CrPtTe4 in P-3m1, (10-10) surface, 3.4 Å film by GGA-PBEsol => valence band maximum below the vacuum level 4.9 eV
ordered AlTe0.5Se0.5, As_Te in a sheet, 1/9 substitution by GGA-PBE => net magnetic moment of the simulation cell (spin only) 1 Bohr magnetons, largest single-site spin moment (m_max) 0.177 Bohr magnetons
hexagonal NbWS4 in P-6m2, no. 187, neutral V_Nb, vs. pure elements, 24 atoms/cell by PET-MAD-S 1.6 (machine-learned potential) (remark: doubtful: it includes the strain energy of another functional's geometry) => energy of formation 5.9 eV
tetragonal GaSb in I-4m2, no. 119 by DFT-LDA => density of states within about 0.2 eV of the Fermi energy 0.390 states/eV per atom, average electron speed at the Fermi level 12.08 10⁵ m/s
trigonal Ga2NAs in P3m1, no. 156, O_N (site 2 of 3), dopant: O, 11.1% by GGA-PBEsol => density of states within about 0.4 eV of the Fermi energy 0.113 states/eV per atom
δ′-LiAl3 (311) surface in Pm-3m, no. 221, 12.1 Å thick film by PBE+D3 => density of states within about 0.2 eV of the Fermi energy 0.356 states/eV per atom
monoclinic Ti5MoIr6 in Pm, no. 6, neutral V_Ir (site 4 of 6), vs. pure elements, 24 atoms/cell by GGA-PBE (remark: doubtful: it includes the strain energy of another functional's geometry) => energy of formation 2.0 eV
monoclinic Ti3PdSi4 in Pm, no. 6 by GGA-PBEsol => density of states within about 0.4 eV of the Fermi energy 0.647 states/eV per atom, arithmetic mean of the Voigt and Reuss shear moduli 58.21 GPa, Hill Young's modulus EH 154.6 GPa, Poisson's ratio (Hill) 0.328
ZnS, slab model of the (10-10) surface, ~13 Å thick, outermost S replaced by Te by GGA-PBE => calculated band gap 0.8 eV
cubic ordered Li2Se0.25S0.75 in Pm-3m, no. 221 by GW (G₀W₀@PBEsol) => calculated band gap 4.6 eV
hexagonal NbWS2Se2 in P-6m2, no. 187 by rev-vdW-DF2 => length of lattice vector a 3.296 Å, cell parameter along the c axis 12.67 Å
tetragonal ScNi2Si2 (100) surface in I4/mmm, no. 139, 5.7 Å thick film by GGA-PBE => surface formation energy 1.9 J m⁻²
cubic Nb6PbSn in Pm-3, no. 200, neutral V_Sn, supercell size: 32 atoms by GGA-PBE (remark: doubtful: the average over energy may be far from the value at the Fermi level itself, and can even change the other way) => density of states within about 0.4 eV of the Fermi energy 1.203 states/eV per atom
hexagonal ZnSe (10-10) surface, 3.5 Å thick film by GGA-PBEsol => valence band maximum below the vacuum level 5.8 eV; vs lab value: ZnSe (phase not stated): ionisation energy = 6.82 eV (photothreshold)
ScAlN2 in Cm by r²SCAN => volume per atom 12 Å^3/atom
SnSb2Te4, sheet by GGA-PBEsol => valence band maximum below the vacuum level 4.9 eV
hexagonal NbSe2 in P63/mmc, no. 194 by rSCAN => calculated band gap 0.0 eV; vs lab value: NbSe2 (trigonal prismatic polymorph): band gap = 0 eV (a metal, no gap)
monoclinic MgSiO3 (001) surface in C2/m, no. 12, 16.7 Å thick film by PBE+D3(BJ) => valence band maximum below the vacuum level 6.1 eV
hexagonal HfSiC2 (11-20) surface in P63mc, no. 186, 6.6 Å thick film by GGA-PBEsol (remark: doubtful: it includes the strain energy of another functional's geometry) => surface formation energy 1.5 J m⁻²
W2CrReO12 in I4/mmm by GGA-PBEsol (remark: doubtful: it includes the strain energy of another functional's geometry) => formation energy referenced to the P4/mmm phases of WReO6 and WCrO6 -24.85 meV per atom
alpha-quartz SiO2 in P3221, (0001) surface, 9.1 Å film by GGA-PBEsol => electron affinity 4.7 eV; vs lab value: SiO2 (phase not stated): electron affinity = 0.9 eV
B2 GaCo in Pm-3m, (110) surface, 12.2 Å film by WC => workfunction 4.9 eV
cubic KRbAgAlF6 in F-43m, no. 216 by DFT-LDA => electron effective mass 0.52 m₀
rammelsbergite (NiAs2) in Pnnm, no. 58 by r²SCAN => volume per atom 16 Å^3/atom; vs lab value: volume = 16.29 Å³/atom (diffraction)